Calculated properties

CS2 (Pbcn) was studied in DFT-LDA, where its cell volume per atom equals 22.4 A^3/atom. Within GGA-PBEsol, Mg2SiGeO6 (P1) (+1.5% uniaxial strain along [001]) (remark: doubtful: it relaxed to a cell whose proportions differ from the given one's by over 8%) is found to have a cell volume per atom of 10.7 A^3/atom. Within PET-OMat-S (machine-learned potential), Ta3Ir2PdGaAlIn (Pm) (-1.5% uniaxial strain along [001]) is found to have a cell volume per atom of 16.4 A^3/atom. Within r2SCAN meta-GGA, CuMnO2 (P-1) is found to have a cell volume per atom of 11.5 A^3/atom. In the lab, CuMnO2 (C2/m) shows a volume of 11.38 Å³/atom (diffraction). Within r2SCAN meta-GGA, La12NiAuIn4 (P-62m) is found to have a cell volume per atom of 31.7 A^3/atom. Within PET-MAD-S 1.6 (machine-learned potential), YAu2GaAl (P4/nmm) (-0.8% biaxial strain in the (001) plane) is found to have a cell volume per atom of 19.3 A^3/atom. In2O3 (Cmc2_1) was studied in GGA-PBEsol, where its cell volume per atom equals 19.4 A^3/atom. In experiments on In2O3 (R-3c), the volume is 12.61 Å³/atom (diffraction). PbSn2ZnSe4 (P2/m) was studied in PET-OMat-S (machine-learned potential), where its cell volume per atom equals 26.4 A^3/atom. SnGe3Pb6 (I-4m2) (+1.5% biaxial strain in the (001) plane) was studied in GGA-PBEsol, where its cell volume per atom equals 35.1 A^3/atom. NbCrW4CN5 (Pm) was studied in GGA-PBEsol, where its cell volume per atom equals 10.0 A^3/atom. Cd2Al2Se3Te2 (P-3m1) was studied in rev-vdW-DF2, where its cell volume per atom equals 27.5 A^3/atom. CrFe3Te4 (P-43m) was studied in MACE-MPA-0 (machine-learned potential), where its cell volume per atom equals 24.3 A^3/atom. Within r2SCAN+rVV10, GeSb4STe6 (P-3m1) is found to have a cell volume per atom of 30.5 A^3/atom. Within rev-vdW-DF2, Sb2STe2 (Cm) is found to have a cell volume per atom of 29.5 A^3/atom. Ba4Hf3O10 (I4/mmm) was studied in r2SCAN meta-GGA, where its cell volume per atom equals 15.3 A^3/atom. LiAgGa2Se4 (I-4) was studied in HSE06 hybrid DFT, where its cell volume per atom equals 24.3 A^3/atom.